orthorhombic MnThSi2 (Cmcm); r2SCAN; net magnetization 0.0 μB per atom
orthorhombic Y2Te3 (Fddd); diffusion Monte Carlo on cohesion (with LDA's fixed nodes); DMC atomization energy per atom 4.921 eV per atom
α-GeTe (R3m); r2SCAN+rVV10; G 28.5 GPa; Young's modulus of elasticity 68 GPa [experiment: shear modulus = 20 GPa (resonant ultrasound spectroscopy at room temperature), Young's modulus = 58.5 GPa (rhombohedral, ceramic, 300 K, derived from ultrasonic sound velocities)]
Ti4CO5 (C2/m), (401) surface; r2SCAN; E_surf 1.1 J m⁻²
rhombohedral SnInTe (R-3m); r2SCAN+rVV10; crystallographic density D_x 5.58 g cm⁻³; decomposition energy ΔE_d (compound minus competing phases) 16 meV atom⁻¹; cohesive energy per atom 3.15 eV per atom
cubic In2SrO4 (Fd-3m); r2SCAN+rVV10; crystallographic density D_x 6.02 g cm⁻³; decomposition energy ΔE_d (compound minus competing phases) 81 meV atom⁻¹; cohesive energy per atom 4.89 eV per atom
orthorhombic Al2LiTe3I (Pma2); r2SCAN+rVV10; crystallographic density D_x 4.27 g cm⁻³; decomposition energy ΔE_d (compound minus competing phases) 24 meV atom⁻¹; cohesive energy per atom 3.32 eV per atom
GaSbO4·H2O (P-1); derived from the RPA on the volume (on r2SCAN's orbitals); density (RPA) 4.749 g cm⁻³
orthorhombic Sc2KF7 (Cmmm); HSE06; computed bandgap energy 8.4 eV
tetragonal RhTi; r2SCAN+rVV10 (remark: the magnetic order is undecided); maximum magnetic moment on an individual atom 0.27 μ_B; volume magnetization μ_0M 0.00 T; Fermi-level spin polarization magnitude 0.00 %; E(lowest non-FM order) − E(FM) -2 meV per magnetic atom
orthorhombic GeSe2 (Ibam); rev-vdW-DF2; crystallographic density D_x 4.41 g cm⁻³; decomposition energy ΔE_d (compound minus competing phases) 36 meV atom⁻¹ [experiment: GeSe2 (amorphous): density = 4.16 g/cm³ (293 K)]
orthorhombic Ba3SiS5 (Pnma); r2SCAN; volume 27 Å3/atom [experiment: volume = 27.44 Å³/atom (diffraction)]
monoclinic AlPSe2S2 (C2); HSE06; E_form -0.6 eV per atom
tetragonal In3PdSr (I4mm); r2SCAN; G 19 GPa; Young's modulus of elasticity 52 GPa
TlSe-type InGaSe2 (I4/mcm); r2SCAN; net magnetization 0.0 μB per atom
Al2Ti5C3 MAX phase; r2SCAN; G 131.6 GPa; Young's modulus of elasticity 309 GPa
tetragonal Ir8Fe (I4/mmm); r2SCAN; volume 14 Å3/atom
(10-10)-oriented hexagonal Ti5As3 surface (P63/mcm); r2SCAN; work function Φ 4.2 eV
CaGdHg2 (Fm-3m); r2SCAN+rVV10; crystallographic density D_x 9.72 g cm⁻³; decomposition energy ΔE_d (compound minus competing phases) -7 meV atom⁻¹; cohesive energy per atom 2.60 eV per atom; N(E_F) 0.57 per eV per atom
Hg2Cd2ZnTe5 (Cm); G₀W₀@r2SCAN (with r2SCAN's spin-orbit coupling added); computed minimum direct band gap (G0W0+SOC) 0.69 eV; computed E_g,dir − E_g (G0W0+SOC) 0.00 eV
monoclinic BaKBO3 (C2/m); r2SCAN+rVV10; crystallographic density D_x 4.29 g cm⁻³; decomposition energy ΔE_d (compound minus competing phases) -13 meV atom⁻¹; cohesive energy per atom 5.74 eV per atom
L10-ordered GaMn; r2SCAN; E_form -0.2 eV per atom
β-BiCsS2; HSE06; computed E_g^dir 2.53 eV; computed E_g (with SOC) 2.10 eV [experiment: band gap = 1.43 eV (β, CsSbS2 type)]
rhombohedral In2Se2S (R3m); r2SCAN; volume 27 Å3/atom
fergusonite NbYO4 (C2/c); HSE06; computed E_g^dir 5.38 eV [experiment: band gap = 4.55 eV (monoclinic fergusonite, powder, UV-vis diffuse reflectance)]
tetragonal Ni2MgO4 (I41/amd); r2SCAN+DMFT at 600 K; magnetic-ion share of the DOS at whichever edge of that gap has the smaller share 57 %
tetragonal GaBeTa4 (P4/mcc), species: O2; r2SCAN; negative of the reaction energy for O2 uptake 10.21 eV per molecule; first-step gravimetric O2 capacity 2.0 %
monoclinic ZrCeF7 (P21); HSE06; bulk modulus K at the HSE06 level 52 GPa; modulus of rigidity from HSE06 25 GPa; Young's modulus calculated with HSE06 65 GPa
Dy2Al3Si2 (C2/m); the RPA on the bulk modulus (on r2SCAN's orbitals); bulk modulus in the random-phase approximation 91 GPa
monoclinic V2ScO6 (Cm), element: V; PBEsol+U+V (U and V by linear response); fundamental gap from Hubbard-corrected PBEsol (PBEsol+U+V) 2.97 eV
hexagonal YO3H3; the RPA on the volume (on r2SCAN's orbitals); V_0 (RPA) 8.56 Å3/atom [experiment: volume = 8.59 Å³/atom (diffraction)]
alpha-V2O5 (Pmmn); r2SCAN+U; computed E_g^dir 2.57 eV [experiment: smallest direct gap = 2.3 eV (powder, diffuse reflectance)]